Simulation summary

AlSiTe3 (C2/m, no. 12), biaxially strained by +1% in the (001) plane by rVV10 => energy relative to the unstrained cell 2.022 meV/atom, mean in-plane stress, positive in tension 1.056 GPa
ordered Ge0.5Si0.5C (P-6m2, no. 187) by HSE06+D3(BJ) => calculated smallest direct gap 2.435 eV
intermetallic NiPd5 (Cmmm, no. 65) by EAM (force field) => bulk modulus 189 GPa
ordered Rb0.5Na0.5MgAs (P4mm, no. 99) by DFT (PBEsol) => elastic Debye temperature 234.4 K
CInOY (R-3m, no. 166) by SG4 => hole mass (harmonic mean over directions) 0.250 m_e
palmierite-type barium orthovanadate, ε_[1-100] = +0.75%, uniaxial by HSE06 hybrid DFT => calculated smallest direct gap 5.545 eV; vs measured: unstrained Ba3V2O8 (R-3m): band gap = 3.57 eV (powder, UV-vis diffuse reflectance)
InS4TeTl (I-4, no. 82) by DFT-LDA (remark: doubtful: it includes the strain energy of another functional's geometry) => energy of mixing from In2TeS4 and Tl2TeS4 in the I4/m structure 1.220 meV/atom
iridium nickel indium boride IrNi2InB (P4/mmm, no. 123) by DFT (PBEsol) (remark: without LO-TO splitting) => top optical phonon 700 cm-1
CGe5 (P-6m2, no. 187) by r2SCAN meta-GGA (remark: without LO-TO splitting) => top optical phonon 624 cm-1
ordered AlAs0.25Sb0.75 (P-4m2, no. 115) by DFT (PBEsol) (remark: doubtful) => mean electronic relative permittivity 11.83, long-wavelength refractive index (mean over directions) 3.440
nickel(II) oxide (R-3m, no. 166), ε_[11-20] = -2.25%, uniaxial by r2SCAN+SOC => largest spin moment on one atom 1.542 μB, largest orbital moment on one atom, in size 0.078 μB; vs measured: unstrained NiO (R-3m): ordered moment = 1.94 μB (for Ni, 2 K, neutron powder diffraction)
intermetallic YRuIr (Imma, no. 74) by DFT-LDA => density of states within about 0.2 eV of the Fermi level 0.974 states/eV per atom
lanthanum yttrium platinum oxide La2Y2Pt2O (I4/mmm, no. 139) by SevenNet-l3i5 (machine-learned potential) (remark: without LO-TO splitting) => top optical phonon 324 cm-1
indium tantalate (Cmmm, no. 65), biaxially strained by +4.5% in the (001) plane by PET-OMAD-S+D3(BJ) (machine-learned potential) => energy relative to the unstrained cell 45.85 meV/atom, mean in-plane stress, positive in tension 12.57 GPa
K2O6TeZr (Fm-3m, no. 225) by r2SCAN+D3(BJ) => lowest optical phonon at the zone centre (negative if imaginary) 140.8 cm⁻¹, mean electronic relative permittivity 3.939, long-wavelength refractive index (mean over directions) 1.985, birefringence (extraordinary less ordinary index) 0.000
YScAg4 (C2/m) by HSE06 hybrid DFT => volume 20.2 Å³/atom
AuAlS2 (C2/c), -1.5% biaxial strain in the (001) plane by DFT (PBEsol) (remark: doubtful) => static permittivity 12.5
ordered Cs0.25Rb0.75I2 (Cm, no. 8) by optPBE-vdW => energy of formation -1.37 eV/atom
Mg4SiGeO8 (F-43m) by PBE0-1/3 => calculated band gap 7.56 eV
GeAsSe (Pnna), +0.75% uniaxial strain along [010] by rVV10 (remark: without LO-TO splitting) => top optical phonon 294 cm-1
SnSi5 (I-4m2), +2.4% uniaxial strain along [110] by r2SCANh => calculated smallest direct gap 0.839 eV
Ti5S2Se6Te2 (P3m1) by r2SCAN+rVV10 => lowest optical phonon at the zone centre (negative if imaginary) 15.59 cm⁻¹
platinum(II) sulfide (P4_2/mmc, no. 131), ε_[100] = -1%, uniaxial by r2SCAN meta-GGA => lowest optical phonon at the zone centre (negative if imaginary) 108.6 cm⁻¹, mean lattice thermal conductivity at 300 K 75.33 W/(m K), lattice thermal conductivity across the c axis at 300 K 76.85 W/(m K), lattice thermal conductivity along the c axis at 300 K 72.29 W/(m K), mean lattice thermal conductivity at 300 K with a single isotope of each element 79.19 W/(m K)
potassium copper gold oxide K2CuAuO4 (Amm2, no. 38) by DFT (PBEsol) => volume 18.4 Å³/atom